compound; space group; case; measured; theory; remark; result
Pb4CGe3; P-4m2; +3% biaxial strain in the (001) plane, other dimensions held; -; hybrid DFT (HSE06); -; calculated E_gap 0.0 eV
lithium peroxide (LiO); P-6m2; at a pressure of 12 GPa; -; PET-OMAD-S (machine-learned potential); -; "orientation-averaged phonon thermal conductivity at 300 K 13.35 W/m-K; κ_lat ⊥ c at 300 K 11.89 W/m-K; c-axis lattice thermal conductivity at 300 K 16.25 W/m-K; directionally averaged lattice thermal conductivity at 300 K without isotope scattering 13.46 W/m-K"
Nb3Mo5; Cmmm; -; -; DFT-PBEsol; -; bulk modulus B 243 GPa
Nb2MoPt; P4/mmm; at the lattice parameters of Nb2MoCu; -; DFT-PBEsol; -; "resistivity–mean free path product in the basal plane 7.859 10⁻¹⁶ Ω m²; ρλ product along [001] 5.922 10⁻¹⁶ Ω m²"
PtN2O2; R-3m; -; -; rev-vdW-DF2; -; calculated minimum direct band gap 2.122 eV
ScRuZn2; I4/mmm; at the lattice parameters of YRuZn2; -; DFT (r2SCAN); -; "DOS near E_F (about ±0.2 eV) 0.429 states/eV per atom; average v_F 5.710 10⁵ m/s; Drude plasma energy ħω_p averaged over directions 4.798 eV; in-plane Drude plasma frequency 5.227 eV; ω_p ∥ c 3.799 eV; (ρλ)_avg over directions 12.88 10⁻¹⁶ Ω m²"
CsNaZnS2; C2/c; -; -; SevenNet-0 (machine-learned potential); -; enthalpy of formation -1.0 eV atom⁻¹
IrAl; P4/mmm; -; -; r²SCAN+SOC; -; cell volume per atom 13 Å³/atom
W2Co6AlCu3; I4mm; -; -; DFT (r2SCAN); doubtful; cell volume per atom 12 Å³/atom
NiAs-type NiTe; P63/mmc; -; -; DFT (LDA); -; "DOS near E_F (about ±0.2 eV) 0.524 states/eV per atom; average v_F 5.395 10⁵ m/s"
Sc3GeSe2; Immm; -; -; DFT-PBEsol; -; cell volume per atom 20 Å³/atom
ordered Si0.5Ge0.5; R-3m; -0.75% isotropic strain within the (0001) plane; -; DFT (r2SCAN); -; strain perpendicular to the (0001) plane 0.271 %
Cd2Mg3S2Te3; R3m; -; -; PET-OMAD-S+D3(BJ) (machine-learned potential); -; enthalpy of formation -0.7 eV atom⁻¹
Sr2MgAu; Amm2; -; -; hybrid DFT (HSE06); -; "DOS near E_F (about ±0.2 eV) 0.614 states/eV per atom; average v_F 4.678 10⁵ m/s"
ScAgGa; P-6m2; +1.5% uniaxial strain parallel to [1-100]; -; DFT-PBEsol; -; lowest q = 0 optical phonon frequency ν_opt (minus sign if imaginary) 93.56 cm^-1
WC-type molybdenum mononitride; P-6m2; +2.4% shear, axes [11-20] and [0001]; unstrained MoN (P63mc): band gap = 0 eV (a metal, no gap); PBEsol+DMFT; -; calculated E_gap 0.0 eV
BeCd2Se3; Cc; -; -; PET-OMat-S (machine-learned potential); -; cell volume per atom 25 Å³/atom
MgVI4; R-3m; +2.4% uniaxial strain parallel to [11-20]; -; PET-OMat-S+D3(BJ) (machine-learned potential); -; lowest q = 0 optical phonon frequency ν_opt (minus sign if imaginary) 13.95 cm^-1
ordered TiPtSn0.75Si0.25; Pmm2; -; -; DFT (r2SCAN); -; cell volume per atom 19 Å³/atom
GaAlAsBi; P3m1; -; -; hybrid DFT (HSE06); doubtful: it includes the strain energy of another functional's geometry; enthalpy of formation -0.2 eV atom⁻¹
hcp argon; -; -; Ar (solid, Fm-3m): band gap = 14.17 eV (Wannier exciton series limit, exciton absorption spectra); evGW0@r²SCAN; -; calculated minimum direct band gap 14.05 eV
BaPdSnSi2; I4mm; -; -; DFT-PBEsol; -; cell volume per atom 22 Å³/atom
In4NPSbAs; I-4; -; -; DFT (LDA); -; enthalpy of formation -0.1 eV atom⁻¹
CaZn4O5; C2/m; -; -; rigid-ion Morse (force field); -; cell volume per atom 10 Å³/atom
AuSnSb; P3m1; at 1.5 GPa; -; vdW-DF-cx; -; "DOS near E_F (about ±0.2 eV) 0.443 states/eV per atom; average v_F 11.30 10⁵ m/s"
BaAl2PtSi; I4mm; -; -; PET-OMAD-S (machine-learned potential); -; "second-order elastic constant C44 48.30 GPa; ν_VRH 0.283; polycrystalline longitudinal elastic wave velocity v_l 4.427 km s⁻¹; transverse wave speed c_T in a polycrystalline solid 2.437 km s⁻¹; θ_D^el 294.8 K"
Cu2GeS2Se; Imm2; +0.5% isotropic strain within the (001) plane; -; MACE-MPA-0 (machine-learned potential); -; cell volume per atom 20 Å³/atom
CdGa4As4Se; R3m; -; -; DFT-PBEsol; -; lowest q = 0 optical phonon frequency ν_opt (minus sign if imaginary) 33.38 cm^-1
Mg2ZrO4; Imma; -; -; r²SCAN+D3(BJ); -; cell volume per atom 12 Å³/atom
C2BiO3; C2/m; -; -; G0W0+BSE; -; "exciton binding energy (lowest direct state) 1.570 eV; 589 nm refractive index with excitonic contributions included 2.060"
YScGe2; Pm; -; -; r²SCAN+SOC; -; "DOS near E_F (about ±0.4 eV) 0.485 states/eV per atom; E_mix (ref. ScGe and YGe, both Cmcm) 30.78 meV per atom"
CuTl2PS2; I-4m2; -; -; DFT-PBEsol; "metallic, and in good metals electrons carry most of the heat; the lattice part leaves out scattering by electrons, so may be too high"; "lowest q = 0 optical phonon frequency ν_opt (minus sign if imaginary) 31.47 cm^-1; orientation-averaged phonon thermal conductivity at 300 K 5.016 W/m-K; κ_lat ⊥ c at 300 K 6.032 W/m-K; directionally averaged lattice thermal conductivity at 300 K without isotope scattering 5.040 W/m-K"